Q: What does r²SCAN give for PdLi₂H₄ (I4/mmm, No. 139) (+1.5% biaxial strain in the (001) plane)?
A: The calculated smallest valence-to-conduction band gap at the same k-point is 2.362 eV.

Task: estimate the SCAN result for ordered NaBiTe₁.₅Se₀.₅ (Imm2, No. 44) (remark: doubtful: it includes the strain energy of another functional's geometry).
Answer: E_f -0.55 eV per atom

Task: estimate the PBEsol result for Cu₂Ni (Fm3̄m, No. 225).
Answer: K0 137 GPa

Q: What does PBE give for Mo₅HfCN₅ (P3m1, No. 156) (-0.75% biaxial strain in the (0001) plane)?
A: The atomic volume is 10.3 Å3/atom.

Task: estimate the GW (G0W0@PBE) result for rutile (TiO₂) (+1% uniaxial strain along [001]).
Answer: calculated smallest valence-to-conduction band gap at the same k-point 3.131 eV
When unstrained TiO2 (rutile, P42/mnm) is measured, the smallest direct gap is 3.2 eV.

Task: estimate the PBEsol result for Cu₇InO₄ (C2/m, No. 12) (+1.5% biaxial strain in the (001) plane).
Answer: minimum optical phonon frequency ω_min at the Γ point (imaginary modes negative) 32.76 cm-1

Q: What does PBEsol give for MgF₂ (Pbcn, No. 60)?
A: The G_VRH is 48.25 GPa, the E_Hill is 123.7 GPa, the largest normal-mode wavenumber at the simulation cell's Brillouin-zone center is 508.5 cm-1, the Voigt-Reuss-Hill Poisson ratio ν_VRH is 0.282, the isotropic aggregate VP is 7.069 km s⁻¹ and the transverse wave speed cT in a polycrystalline solid is 3.893 km s⁻¹.
When MgF2 (P42/mnm) is measured, the shear modulus is 53.9 GPa, the Young's modulus is 142 GPa (293 K) and the Poisson's ratio is 0.269. When MgF2 (rutile, P42/mnm) is measured, the longitudinal speed of sound is 7.41 km/s (polycrystal, 298 K, ultrasonic pulse) and the transverse speed of sound is 4.14 km/s (polycrystal).

Q: What does r²SCAN give for L12 LaPd3 (Pm-3m) (remark: without LO-TO splitting)?
A: The top zone-centre optical mode is 151 cm-1.

Q: What does LDA+SOC give for Sn (Fm3̄m, No. 225) (remark: doubtful: the differences between the cells may be largely numerical noise or rounding)?
A: The K0 is 59 GPa.
Experimentally, Sn (I41/amd) has a bulk modulus of 52 GPa (commercial purity).

Q: What does CHGNet 0.3.0 (machine-learned potential) give for SiGe (P-6m2) (+0.8% biaxial strain in the (10-10) plane)?
A: The energy difference ΔE with respect to the unstrained lattice is 0.692 meV per atom and the average of the two in-plane principal stresses (tension taken as positive) is 0.594 GPa.

Task: estimate the PBE result for ordered Sr₀.₈₇₅Ca₀.₁₂₅TiO₃ (Pm3̄m, No. 221) (+0.5% biaxial strain in the (111) plane).
Answer: energy difference ΔE with respect to the unstrained lattice 0.558 meV per atom and average of the two in-plane principal stresses (tension taken as positive) 1.685 GPa

Q: What does PBEsol give for MnCr₂Sb₃ (P3̄m1, No. 164) (+1% biaxial strain in the (0001) plane)?
A: The perpendicular strain ε⊥ along the (0001) normal is -0.685 %.

Q: What does PBEsol give for a two-dimensional crystal of VOBr (+0.75% biaxial strain in its plane)?
A: The magnetization M is 0.67 Bohr magnetons per atom.

Q: What does LDA give for ordered MoSe₁.₅Te₀.₅ (P3m1, No. 156) (+0.5% biaxial strain in the (0001) plane)?
A: The electron effective mass is 0.54 m_0.

Q: What does CHGNet 0.3.0 (machine-learned potential) give for cubic TiPbO₃ (Pm3̄m, No. 221) (at 8 GPa)?
A: The atomic volume is 12.0 Å3/atom.
Measurements on TiPbO3 (P4mm) at ambient pressure find a volume of 12.63 Å³/atom (diffraction).

Q: What does PBEsol give for InGa2N3 (P63mc) (+3% uniaxial strain along [11-20])?
A: The atomic volume is 12.8 Å3/atom.

Task: estimate the LAK result for VCdAgO₄ (Pnma, No. 62) (-3.6% uniaxial strain along [001], other dimensions held).
Answer: calculated band gap 2.40 eV

Q: What does PBEsol give for ordered Sn₀.₅Ge₀.₅Bi₂Te₄ (C2/m, No. 12) (remark: doubtful: it includes the strain energy of another functional's geometry)?
A: The E_f is -0.05 eV per atom.

Task: estimate the PBE result for chalcopyrite SnCdP₂.
Answer: calculated smallest valence-to-conduction band gap at the same k-point 0.215 eV
When it is measured, the band gap is 1.17 eV (chalcopyrite, direct, lowest interband transition A).

Task: estimate the PBEsol result for PtTiSi (Pnma, No. 62).
Answer: G_VRH 105.4 GPa and E_Hill 270.0 GPa

Task: estimate the GW (G0W0@PBE) result for LiHS (Ama2, No. 40) (+6.75% shear strain between [001] and [010]).
Answer: calculated band gap 5.78 eV

Task: estimate the PBE result for β-Si₃N₄ (P6₃/m, No. 176).
Answer: calculated smallest valence-to-conduction band gap at the same k-point 4.516 eV
In the lab, Si3N4 (cubic spinel, Fd-3m) shows a band gap of 4.8 eV (powder, soft X-ray absorption and emission spectroscopy).

Task: estimate the SevenNet-l3i5 (machine-learned potential) result for La3ScGe3 (P-6m2).
Answer: K0 51 GPa

Task: estimate the PBEsol result for Sn4S5Se3 (Cm) (+0.8% uniaxial strain along [100]).
Answer: atomic volume 24.5 Å3/atom